Al2 Ir1 O6 [P42/mnm]; r²SCAN (remark: only rough, in a semimetal); intermediate principal plasma energy normalized to the largest 0.93
magnesium orthotellurate (Mg3TeO6) [Ia-3]; r²SCAN; ΔHf -2.3 eV/atom
(010) C4 La1 Sr1 surface [Imma]; r²SCAN; surface formation energy 0.5 J m-2
Ca1 Ge3 Te4 [R3m], temperature: 600, bands: hse06, carriers: holes, doping: 19; strained cells' levels (r2SCAN, without spin-orbit coupling); DP constant for holes 1.9 eV
B2 Hf1 O5 [Pbcn]; r²SCAN; compression modulus 83 GPa; vs experiment: B2 Hf1 O5 (P21/c): bulk modulus = 223 GPa (single crystal, synchrotron single-crystal X-ray diffraction in a diamond anvil cell)
BaGa2Al2 [I4/mmm]; r²SCAN; vF (rms) 6.89 10⁵ m/s; a-axis plasma energy ħω_p 4.21 eV; ωp,b 4.21 eV; plasma frequency along the c axis 2.41 eV
Al2 O5 Si1 [Imm2]; r²SCAN; cell volume per atom 9 Å3/atom; vs experiment: Al2 O5 Si1 (P-1): volume = 9.19 Å³/atom (diffraction)
(102) Nd1 Ni1 Sb2 surface [P4/nmm], spin polarisation off; r²SCAN; work function φ 4.3 eV